Computed values

L12 TmPt3 by PBE0 → volume per atom 16.6 Å3/atom [observed: volume 16.48 Å³/atom (diffraction)]
AlB2-type manganese diboride by MS2 → cell parameter a 2.978 angstrom, c 3.010 angstrom [observed: a = 3.009, c = 3.039 Å]
helvite (Be3Mn4Si3O12S) by vdW-DF3-opt2 (remark: in its own antiferromagnetic order) → net magnetization 0.00 μB per atom
orthorhombic cesium tetrachloromercurate (Pnma) by LDA → elastic tensor component C33 13.5 GPa, elastic tensor component C44 2.0 GPa, elastic tensor component C66 1.4 GPa
wulfenite (PbMoO4) (I41/a) by PBE0 → high-frequency dielectric constant 4.48
celestine (strontium sulfate) (Pnma) by BEEF-vdW → calculated smallest direct gap 6.20 eV
Au (Fm-3m) by AM05 → bulk elastic modulus 172 GPa [observed: bulk modulus 171 GPa]
CdI2-type cobalt(II) bromide by rev-vdW-DF2 → formation energy -0.29 eV atom⁻¹ [observed: formation enthalpy -51 kcal/mol (CdI2 type, 298 K)]
chalcopyrite silver gallium selenide by r²SCAN0 → calculated energy gap 2.41 eV [observed: band gap 1.83 eV]
ceria (CeO2) (Fm-3m) by PBE+D3 → calculated smallest direct gap 2.03 eV [observed: smallest direct gap 3.27 eV (cubic fluorite, powder, UV-vis absorption)]
minium (red lead) by r²SCAN0 → cell parameter a 8.867 angstrom, c 6.534 angstrom [observed: a = 8.815, c = 6.563 Å (tetragonal)]
hexagonal B1 Pt2 (P63/mmc) by LDA → volume per atom 12.3 Å3/atom
tetragonal dinickel boride (I4/mcm) by r²SCAN+D4 → cell parameter a 4.912 angstrom, c 4.199 angstrom [observed: a = 4.989, c = 4.246 Å (CuAl2 type, X-ray powder diffraction)]
zircon-type thulium phosphate by MS2, Reuss's bound, as under hydrostatic pressure → bulk elastic modulus 154 GPa [observed: bulk modulus 144 GPa (zircon, 300 K, high-pressure XRD)]
chalcopyrite copper gallium telluride (I-42d) by HSE06+D3 → calculated smallest direct gap 1.58 eV [observed: band gap 1.24 eV (chalcopyrite, direct)]
α-cesium lead chloride by optB86b-vdW → cell parameter a 5.644 angstrom [observed: a = 5.605 Å (perovskite, high-temperature form, above 47 C)]